## cubic Na$_{2}$LiAlF$_{6}$ in Fm-3m, #225
DFT-PBE results
mean atomic volume: 11.2 Å3/atom
experimental value: Na2LiAlF6 (P21/c): volume = 10.65 Å³/atom (diffraction)

## trigonal Mg$_{2}$Ir$_{2}$BeB in P3$_{2}$12, #153
DFT-r2SCAN results
mean atomic volume: 13.3 Å3/atom

## tetragonal LaCoGe in P4/nmm, #129, NM calculation
DFT-PBE results
mean atomic volume: 20.8 Å3/atom
experimental value: LaCoGe (P4/nmm): volume = 20.60 Å³/atom (diffraction)

## cubic PdSb in P2$_{1}$3, #198
DFT-r2SCAN results
mean atomic volume: 19.9 Å3/atom
experimental value: PdSb (P63/mmc): volume = 20.10 Å³/atom (diffraction)

## tetragonal NaMgPt$_{2}$Zn$_{4}$ in P4/mmm, #123
DFT-r2SCAN results
mean atomic volume: 15.0 Å3/atom

## triclinic Na$_{5}$Nb$_{2}$Se$_{8}$I$_{5}$ in P1, #1
r2SCAN+rVV10 results
mean atomic volume: 30.2 Å3/atom

## rhombohedral U$_{4}$ZrC$_{3}$ in R-3m, #166
DFT-r2SCAN results
mean atomic volume: 15.2 Å3/atom

## orthorhombic MnFe$_{2}$O$_{4}$ in I2$_{1}$2$_{1}$2$_{1}$, #24
r2SCAN+U results
mean atomic volume: 11.1 Å3/atom
experimental value: MnFe2O4 (Fd-3m): volume = 10.96 Å³/atom (diffraction)